First-principles data

Task: estimate the r2SCAN result for rhombohedral Ta2Mo5 (R-3m, #166) (-1% biaxial strain in the (10-10) plane).
Answer: volume 16.1 Å³/atom

Q: What does r2SCAN give for monoclinic Cu2ZnGeS2Te2 (C2, #5)?
A: The hole mass (harmonic mean over directions) is 0.290 m_e.

Q: What does HSE06 give for Nb6Ni7 (R-3m)?
A: The density of states within about 0.4 eV of the Fermi level is 0.817 states/eV per atom.

Task: estimate the r2SCAN+D3(BJ) result for triclinic C7H5Br2NO2 (P-1, #2) (+3% uniaxial strain along [001]).
Answer: longest distance from Br to its first shell of neighbours 1.897 Å

Q: What does HSEsol give for cubic ordered Mg0.5Zn0.5Pd (Fm-3m, #225)?
A: The volume is 14.4 Å³/atom.

Task: estimate the r2SCAN+D3(BJ) result for trigonal InBi4Se7 (P-3m1, #164) (+2% biaxial strain in the (0001) plane, other dimensions held).
Answer: energy relative to the unstrained cell 6.199 meV/atom and mean in-plane stress, positive in tension 1.755 GPa

Task: estimate the TM result for Hf8NiCu3 (P4/mmm).
Answer: density of states within about 0.4 eV of the Fermi level 0.631 states/eV per atom

Q: What does PBEsol give for orthorhombic Ni4VSi3 (Cmm2, #35)?
A: The density of states within about 0.2 eV of the Fermi level is 0.733 states/eV per atom.

Q: What does r2SCAN give for hexagonal Mn2Ni3Ge (P63/mmc, #194)?
A: The bulk modulus is 158 GPa.

Task: estimate the DD-RSH-CAM result for monoclinic C4H8N2O4 (C2/m, #12) (+1.2% shear strain between [100] and [010]).
Answer: calculated smallest direct gap 7.262 eV

Task: estimate the LDA result for La5RuSe4 (I4/m) (remark: doubtful: it includes the strain energy of another functional's geometry).
Answer: formation energy -1.58 eV/atom

Task: estimate the PBEsol result for Ag2HfTeO6 (R3).
Answer: median energy of the optical transitions 6.162 eV

Q: What does PBE+U give for orthorhombic Sr2CaNi3O6 (Fmmm, #69)?
A: The lattice constant a is 8.891 Å, the lattice constant b is 11.26 Å and the lattice constant c is 13.50 Å.

Q: What does SevenNet-0 (machine-learned potential) give for orthorhombic MoAu3 (Pmmn, #59) (remark: doubtful: it relaxed to a cell whose proportions differ from the given one's by over 8%)?
A: The bulk modulus is 136 GPa.

Q: What does r2SCAN give for cubic ScHfIrCo (F-43m, #216) (+1% biaxial strain in the (110) plane)?
A: The density of states within about 0.2 eV of the Fermi level is 0.312 states/eV per atom, the mean Fermi velocity is 5.047 10⁵ m/s, the spin polarisation near the Fermi level is 69.19 % and the largest spin moment on one atom is 1.454 μB.

Task: estimate the PBEsol0 result for trigonal SnPt2S4Se2 (P3m1, #156).
Answer: calculated band gap 1.71 eV

Q: What does PET-OMat-S (machine-learned potential) give for ZrHfN2 (P3m1)?
A: The lowest optical phonon at the zone centre (negative if imaginary) is 68.03 cm⁻¹.

Task: estimate the r2SCAN result for orthorhombic Ba2ZnBi2 (Ibam, #72).
Answer: calculated band gap 0.41 eV

Task: estimate the r2SCAN result for Mo2TaNbAs6 (Cm).
Answer: density of states within about 0.2 eV of the Fermi level 0.410 states/eV per atom

Task: estimate the PET-OMat-S (machine-learned potential) result for 2H-BaNiO3 (P63/mmc, #194).
Answer: volume 13.6 Å³/atom
In experiments on it, the volume is 13.20 Å³/atom (diffraction).

Task: estimate the LDA result for TiMoRu2 (P4/mmm) (-0.8% biaxial strain in the (100) plane) (remark: doubtful: the average over energy may be far from the value at the Fermi level itself, and can even change the other way).
Answer: density of states within about 0.2 eV of the Fermi level 0.772 states/eV per atom

Q: What does HSE06+D3(BJ) give for triclinic C6H12S2 (P-1, #2) (remark: doubtful)?
A: The hole mass (harmonic mean over directions) is 5.569 m_e.

Task: estimate the rVV10 result for triclinic YBrClI (P-1, #2) (-0.5% uniaxial strain along [010]) (remark: doubtful).
Answer: mean electron effective mass 1.22 m_e

Task: estimate the TPSS result for B4NP2As (P3m1) (at 2.5 GPa).
Answer: volume 10.7 Å³/atom